Computed values

HSE06 gives Ga2AlSbSe3 (Cm) a computed minimum vertical band gap of 0.867 eV.
PBEsol predicts that Ag<sub>5</sub>HCl<sub>4</sub> (I4/mmm, #139) (lattice fixed to that of Na<sub>5</sub>HCl<sub>4</sub>) has a computed minimum vertical band gap of 0.986 eV.
MS-B86bl predicts that CaHgPH (P6<sub>3</sub>mc, #186) has a computed minimum vertical band gap of 0.748 eV.
WC predicts that AgCNSe (Pnnm, #58) (+2.4% equibiaxial strain in (010), other strain components zero) has a computed minimum vertical band gap of 2.054 eV.
LDA (VWN) gives NaBaTiBiO6 (F-43m) a computed minimum vertical band gap of 0.941 eV.
rVV10 gives C<sub>16</sub>H<sub>24</sub>B<sub>2</sub>P<sub>2</sub> (P-1, #2) (2 GPa) a computed minimum vertical band gap of 3.795 eV.
HSE06+D3(BJ) gives titanium nitride bromide (R-3m, #166) (under biaxial strain of -0.75% in the (0001) plane) a computed minimum vertical band gap of 2.257 eV.
HSE06+D3 predicts that ZrPt<sub>2</sub>S<sub>6</sub> (C2/m, #12) (under uniaxial strain of -1.5% in the [010] direction, other dimensions fixed) has a computed minimum vertical band gap of 1.920 eV, an E<sub>strained</sub> − E<sub>unstrained</sub> of 2.776 meV/atom and a σ<sub>uniaxial</sub> (tensile > 0) of -2.828 GPa.
M06-SX predicts that MgSn<sub>2</sub>I<sub>6</sub> (C2/m, #12) has a computed minimum vertical band gap of 3.137 eV.
r²SCANh gives InS (Pnnm) a computed minimum vertical band gap of 2.670 eV and a median energy of optical excitations of 5.301 eV. As measured, it has a smallest direct gap of 2.58 eV (orthorhombic, single crystal, 10 K, optical absorption).
r²SCAN+D3(BJ) gives thiourea (CH4N2S) phase VI (Pnma) (at 2 GPa) a computed minimum vertical band gap of 3.541 eV.
CAM-B3LYP gives Fr2TeCl6 (Fm-3m) (+1.6% biaxial strain in the (110) plane) a computed minimum vertical band gap of 6.338 eV and a median energy of optical excitations of 12.21 eV.